Simulation summary

formula  symmetry  system  measured  functional  remark  result
SnAgCa4N2  Amm2  +2.4% uniaxial deformation along [001]  -  LAK  -  density of states within about 0.2 eV of the Fermi energy 0.261 states/eV per atom
VTeS  P2/m  ISPIN = 1  -  HSE06+D3(BJ)  -  volume 19.0 Å^3/atom
Pb2WMoHf4  P4/mmm  -  -  MACE-MPA-0 (machine-learned potential)  doubtful: it relaxed to a cell whose proportions differ from the given one's by over 8%; without LO-TO splitting  maximum zone-center phonon frequency (no LO-TO splitting) 144 cm^-1
C4H6As10  P2_1/c  -  -  r²SCAN+D3(BJ)  -  calculated band gap 0.41 eV
cotunnite HfO2  -  +2% uniaxial deformation along [010], cell otherwise fixed  unstrained HfO2 (phase not stated): refractive index = 2.08 (at 600 nm, 298 K)  G0W0+BSE  -  spectral reflectance at 589 nm 15.98 %; real part of the complex refractive index at 589 nm 2.332
ilmenite-type TiNiO3  -  -  volume = 10.11 Å³/atom (diffraction)  DFT-HSE06  -  volume 10.1 Å^3/atom
ZnTi2N MAX phase  -  biaxial ε∥ = -1%, (0001) plane  -  DFT-PBEsol  -  volume 12.6 Å^3/atom
Ca3GeO5  P-43m  in the Sr3GeO5 lattice  -  DFT-HSE06  -  calculated band gap 3.63 eV